HfZr3Mn8 (P3m1, No. 156); DFT-PBEsol; density of electronic states g(E) within roughly 0.4 eV on either side of the Fermi level: 1.282 states/eV per atom; spin polarisation in the vicinity of the Fermi level: 12.12 %; largest local magnetic moment (spin contribution): 0.826 μ_B
LuCuNI (P3m1), (11-20) surface, 3.7 Å film; HSEsol; electron affinity χ: 2.2 eV
CsRbH2 (R-3m, No. 166), neutral rubidium vacancy (VRb), 28-atom host supercell, chemical potentials taken from the elemental phases; DFT (LDA) (remark: doubtful); E_f: 2.9 eV
LaFeGe3 (I4mm, No. 107); DFT-PBEsol; average volume per atom: 18 Å³/atom; vs measured: volume 19.01 Å³/atom (295 K, diffraction)
BiSb3Se2Te4 (Cm, No. 8); DFT-HSE06 (remark: doubtful: the gap is so narrow that the bands may be crossed or inverted); calculated energy gap: 0.0 eV
NiHfO3 (R-3, No. 148); r2SCAN0; calculated energy gap: 6.6 eV
hexagonal La2O3 (P-3m1), neutral O vacancy (6-fold site), 30-atom cell; HSE06@PBE; calculated maximum gap around the Fermi energy: 4.041 eV; calculated HOMO-LUMO energy gap ΔE_HL: 1.141 eV; vs measured: undoped La2O3 (P-3m1): band gap 5.4 eV
ZrVC2 (P4/mmm, No. 123); DFT-PBEsol; lattice parameter along the a axis: 3.146 Å; lattice constant c: 4.379 Å; density: 6.368 g/cc; ⟨d_NN⟩: 2.190 Å; minimum distance between any two atoms: 2.190 Å
Ga4Al2N3P3 (P3m1, No. 156), neutral nitrogen vacancy (VN) (site 1 of 3), supercell size: 36 atoms; DFT (LDA); calculated HOMO-LUMO energy gap ΔE_HL: 0.000 eV
GaAlS3 (Cm, No. 8), (010)-oriented surface, 5.4 Å slab; DFT-PBEsol; calculated energy gap: 1.7 eV
CrMnTe2 (P-3m1), (11-20) surface, 8.4 Å film; PET-OMat-S (machine-learned potential); γ_surf: 0.4 J/m2
In3Al2GaZn3O12 (Cm); DFT-PBEsol; average electron effective mass: 0.23 m₀